Calculated properties

Compound	Symmetry	expt.	Functional	Result
PbZn3Se2Te2	Cm	-	PBEsol	ρ 7.028 g/cm³; ⟨dNN⟩ 2.613 angstrom; lattice constant a 13.27 angstrom; cell length b 3.831 angstrom; cell length c 7.617 angstrom; conventional unit-cell parameter β 94.83 deg
Ge3SSeTe4	P3m1	-	rVV10	ρ 5.606 g/cm³; ⟨dNN⟩ 2.800 angstrom; lattice constant a 3.797 angstrom; cell length c 19.91 angstrom; first-shell ⟨d⟩ at the Ge site 2.860 angstrom
Sc4O4I3Br	Cm	-	r²SCAN+D3(BJ)	ρ 4.504 g/cm³; ⟨dNN⟩ 2.385 angstrom; lattice constant a 18.97 angstrom; cell length b 3.836 angstrom; cell length c 7.143 angstrom; conventional unit-cell parameter β 92.30 deg
barium sulfide (Ba6S5)	C2/m	-	r²SCAN	ρ 4.096 g/cm³; ⟨dNN⟩ 3.178 angstrom; lattice constant a 7.879 angstrom; cell length b 13.64 angstrom; cell length c 7.875 angstrom; conventional unit-cell parameter β 109.5 deg
D022 NbAl3	-	NbAl3 (DO22, I4/mmm): density 4.5 g/cm³ (approximate)	r²SCAN	ρ 4.579 g/cm³; ⟨dNN⟩ 2.711 angstrom; average distance between Nb and its 12 nearest neighbours 2.821 angstrom
La2Rh4NiPtB2	I4/mmm	-	r²SCAN	ρ 10.44 g/cm³; ⟨dNN⟩ 2.272 angstrom; lattice constant a 6.070 angstrom; cell length c 8.329 angstrom; average Pt-site bond length (2 nearest neighbors) 2.170 angstrom
Ir2SbAsSe2	P2_1	-	r²SCAN	ρ 10.77 g/cm³; ⟨dNN⟩ 2.507 angstrom; lattice constant a 6.106 angstrom; cell length b 6.105 angstrom; cell length c 6.114 angstrom; conventional unit-cell parameter β 91.25 deg
MgSO4	Cmcm	density 2.96 g/cm³ (orthorhombic), a = 5.169, b = 7.868, c = 6.467 Å (4.2 K, neutron powder diffraction, on the paper's own axes)	r²SCAN	ρ 2.875 g/cm³; ⟨dNN⟩ 1.563 angstrom; lattice constant a 6.420 angstrom; cell length b 7.089 angstrom; cell length c 6.109 angstrom; average Mg-site bond length (8 nearest neighbors) 2.326 angstrom
intermetallic RhPtAl2	Pmmm	-	r²SCAN	ρ 10.58 g/cm³; ⟨dNN⟩ 2.615 angstrom; lattice constant a 2.921 angstrom; cell length b 3.290 angstrom; cell length c 5.748 angstrom; shortest Rh nearest-neighbor distance 2.602 angstrom
InBY4Sb6	Cm	-	r²SCAN	ρ 5.049 g/cm³; ⟨dNN⟩ 2.755 angstrom; lattice constant a 15.31 angstrom; cell length b 4.706 angstrom; cell length c 11.06 angstrom; conventional unit-cell parameter β 90.77 deg
ordered ZrSi0.25Ge0.75	Pm	-	r²SCAN	ρ 6.852 g/cm³; ⟨dNN⟩ 2.671 angstrom; lattice constant a 5.384 angstrom; cell length b 3.880 angstrom; cell length c 7.087 angstrom; conventional unit-cell parameter β 90.17 deg
Hg4SiGe3Te4	P3m1	-	r²SCAN+rVV10	ρ 8.039 g/cm³; ⟨dNN⟩ 2.802 angstrom; lattice constant a 8.273 angstrom; average distance between Ge and its 6 nearest neighbours 2.889 angstrom; average distance between Si and its 6 nearest neighbours 2.797 angstrom
Ba3S2Se	P-3m1	-	PBEsol	ρ 4.682 g/cm³; ⟨dNN⟩ 3.189 angstrom; lattice constant a 4.526 angstrom; cell length c 11.10 angstrom; average Ba-site bond length (6 nearest neighbors) 3.202 angstrom
Ti2MoZn3	P4/mmm	-	r²SCAN	ρ 7.231 g/cm³; ⟨dNN⟩ 2.709 angstrom; lattice constant a 2.709 angstrom; cell length c 12.14 angstrom; average Mo-site bond length (12 nearest neighbors) 2.758 angstrom
Sn3Hg2PbS6	P-31m	-	r²SCAN	ρ 6.565 g/cm³; ⟨dNN⟩ 2.779 angstrom; lattice constant a 6.435 angstrom; cell length c 8.160 angstrom; average distance between Hg and its 12 nearest neighbours 3.535 angstrom; average distance between Pb and its 12 nearest neighbours 3.497 angstrom
intermetallic WPt4	I4/m	-	r²SCAN	ρ 21.04 g/cm³; ⟨dNN⟩ 2.739 angstrom; lattice constant a 6.246 angstrom; cell length c 3.901 angstrom; average distance between Pt and its 12 nearest neighbours 2.786 angstrom